Simulation summary

rhombohedral CoCuSn$_6$ (space group R$\bar{3}$); DFT (PBEsol); lattice constant a 6.063 Å; lattice constant c 17.01 Å; density 7.679 g/cm³; mean distance to the nearest neighbour 2.500 Å
monoclinic Ba$_2$MnB$_2$O$_6$ (space group C2/m), FM spin arrangement; DFT (r2SCAN); lattice constant a 9.505 Å; lattice constant b 5.354 Å; lattice constant c 6.363 Å; density 5.214 g/cm³; mean distance to the nearest neighbour 1.705 Å; β of the conventional cell 118.4 °
tetragonal BaSrTi$_2$O$_6$ (space group P4/mmm), (001)-plane biaxial strain: +1.6%; DFT (r2SCAN); lattice constant a 4.019 Å; lattice constant c 7.830 Å; density 5.470 g/cm³; mean distance to the nearest neighbour 2.141 Å; shortest distance from Ba to its first shell of neighbours 2.842 Å; longest distance from Ba to its first shell of neighbours 2.848 Å
monoclinic C$_4$H$_2$N$_4$S$_4$ (space group C2/c), under an applied pressure of 3 GPa; HSE06+D3; lattice constant a 9.123 Å; lattice constant b 4.615 Å; lattice constant c 17.09 Å; density 2.199 g/cm³; mean distance to the nearest neighbour 1.357 Å; shortest distance from H to its first shell of neighbours 1.082 Å; vs experiment: C4H2N4S4 (C2/c): a = 9.706, b = 4.898, c = 18.008 Å (single crystal, 291 K, single-crystal X-ray diffraction, on the paper's own axes)
NiCu5 (space group Cmmm), at 2.5 GPa; DFT (r2SCAN); lattice constant a 3.561 Å; lattice constant b 10.57 Å; lattice constant c 3.528 Å; density 9.410 g/cm³; mean distance to the nearest neighbour 2.486 Å; shortest distance from Ni to its first shell of neighbours 2.484 Å
Ba2Au6Tl5In (space group Pm); DFT (r2SCAN); lattice constant a 8.184 Å; lattice constant b 4.730 Å; lattice constant c 9.438 Å; density 11.79 g/cm³; mean distance to the nearest neighbour 2.942 Å; β of the conventional cell 90.53 °
tetragonal Zr$_3$Co$_2$Cu (space group P4/mmm), (001)-plane biaxial strain: -0.5%; DFT (r2SCAN); lattice constant a 3.184 Å; lattice constant c 9.597 Å; density 7.769 g/cm³; mean distance to the nearest neighbour 2.748 Å; shortest distance from Co to its first shell of neighbours 2.730 Å; longest distance from Co to its first shell of neighbours 3.253 Å
monoclinic Sr$_4$CrFeO$_6$ (space group C2/m), -1.6% strain applied along the [001] axis; DFT (r2SCAN); lattice constant a 5.296 Å; lattice constant b 13.03 Å; lattice constant c 5.181 Å; density 5.176 g/cm³; mean distance to the nearest neighbour 2.165 Å; shortest distance from Sr to its first shell of neighbours 2.517 Å
rhombohedral Li$_6$UO$_6$ (space group R$\bar{3}$m), (0001)-plane biaxial strain: +2%; DFT (r2SCAN); lattice constant a 8.535 Å; lattice constant c 7.279 Å; density 4.075 g/cm³; mean distance to the nearest neighbour 1.970 Å; shortest distance from O to its first shell of neighbours 1.959 Å; longest distance from O to its first shell of neighbours 2.102 Å; vs experiment: unstrained Li6UO6 (R-3m): a = 8.338, c = 7.352 Å (diffraction)
monoclinic Ag$_2$InSeS$_2$ (space group Cc), (001)-plane biaxial strain: +3%; DFT (r2SCAN); lattice constant a 7.406 Å; lattice constant b 12.90 Å; lattice constant c 6.944 Å; density 5.117 g/cm³; mean distance to the nearest neighbour 2.511 Å; shortest distance from Ag to its first shell of neighbours 2.483 Å
Al4SiC4 (space group P63mc), -1% uniaxial strain along [0001]; hybrid DFT (HSE06); lattice constant a 3.273 Å; lattice constant c 21.46 Å; density 3.071 g/cm³; mean distance to the nearest neighbour 1.925 Å; shortest distance from Al to its first shell of neighbours 1.894 Å; longest distance from Al to its first shell of neighbours 2.144 Å; vs experiment: unstrained Al4SiC4 (hexagonal, P63mc): density 3.03 g/cm³; unstrained Al4SiC4 (hexagonal, Al/Si disordered on 2a sites, P63mc): a = 3.275, c = 21.708 Å (300 K, neutron powder diffraction)
monoclinic C$_{10}$H$_{10}$Br$_2$N$_2$Pd (space group C2/m), (100)-plane biaxial strain: -1%; r2SCAN+rVV10; lattice constant a 7.472 Å; lattice constant b 14.47 Å; lattice constant c 5.393 Å; density 2.425 g/cm³; mean distance to the nearest neighbour 1.252 Å; shortest distance from H to its first shell of neighbours 1.082 Å
monoclinic Ba$_3$Li$_3$CdAu$_4$ (space group Cm); DFT (PBEsol) (remark: doubtful); lattice constant a 17.16 Å
C12H8AgN5O3 (space group C2), at 4 GPa; r2SCAN+D3(BJ); lattice constant a 26.33 Å; lattice constant b 6.100 Å; lattice constant c 3.309 Å; density 2.383 g/cm³; mean distance to the nearest neighbour 1.190 Å; shortest distance from H to its first shell of neighbours 1.076 Å
monoclinic CrRh$_2$Se$_4$ (space group C2/m), ferromagnetic alignment; DFT (PBEsol); lattice constant a 12.22 Å; lattice constant b 3.671 Å; lattice constant c 6.483 Å; density 7.617 g/cm³; mean distance to the nearest neighbour 2.469 Å
trigonal HfZrPtTe$_6$ (space group P3m1); r2SCAN+rVV10; lattice constant a 3.991 Å; lattice constant c 19.10 Å; density 7.752 g/cm³; mean distance to the nearest neighbour 2.826 Å
orthorhombic Ti$_2$Pd$_2$GaSb (space group Ama2); DFT (r2SCAN); lattice constant a 8.567 Å; lattice constant b 8.594 Å; lattice constant c 12.11 Å; density 7.450 g/cm³; mean distance to the nearest neighbour 2.571 Å; shortest distance from Ti to its first shell of neighbours 2.474 Å
rock-salt YSe (space group Fm-3m); DFT (r2SCAN); lattice constant a 5.759 Å; density 5.837 g/cm³; mean distance to the nearest neighbour 2.880 Å; shortest distance from Se to its first shell of neighbours 2.880 Å; longest distance from Se to its first shell of neighbours 2.880 Å; vs experiment: a = 5.71 Å (rock-salt)
Cr3Mo3Si2 (space group R-3), +2% uniaxial strain along [1-100]; DFT (r2SCAN); lattice constant a 6.752 Å; lattice constant c 16.14 Å; density 7.917 g/cm³; mean distance to the nearest neighbour 2.367 Å; shortest distance from Mo to its first shell of neighbours 2.371 Å; longest distance from Mo to its first shell of neighbours 2.969 Å
orthorhombic CrFCl$_2$ (space group Immm), (001)-plane biaxial strain: -1%; r2SCAN+rVV10; lattice constant a 3.345 Å; lattice constant b 3.796 Å; lattice constant c 11.62 Å; density 3.196 g/cm³; mean distance to the nearest neighbour 2.116 Å; shortest distance from Cr to its first shell of neighbours 1.898 Å
orthorhombic Y$_6$Rh$_2$Al$_5$InGe$_4$ (space group Amm2); DFT (r2SCAN); lattice constant a 8.489 Å; lattice constant b 12.06 Å; lattice constant c 7.042 Å; density 5.896 g/cm³; mean distance to the nearest neighbour 2.749 Å
rhombohedral RuCoSi$_4$ (space group R$\bar{3}$m), under an applied pressure of 20 GPa; DFT (r2SCAN); lattice constant a 3.660 Å; lattice constant c 38.88 Å; density 6.016 g/cm³; mean distance to the nearest neighbour 2.265 Å; shortest distance from Si to its first shell of neighbours 2.182 Å; longest distance from Si to its first shell of neighbours 2.602 Å
CrP2Se6 (space group R3), +3% biaxial strain in the (0001) plane; r2SCAN+rVV10; lattice constant a 6.342 Å; lattice constant c 19.71 Å; density 4.265 g/cm³; mean distance to the nearest neighbour 2.243 Å; shortest distance from P to its first shell of neighbours 2.181 Å; longest distance from P to its first shell of neighbours 2.215 Å
hexagonal NbMnGa (space group P6$_3$/mmc); DFT (PBEsol); lattice constant a 4.343 Å; lattice constant c 5.292 Å; density 8.360 g/cm³; mean distance to the nearest neighbour 2.553 Å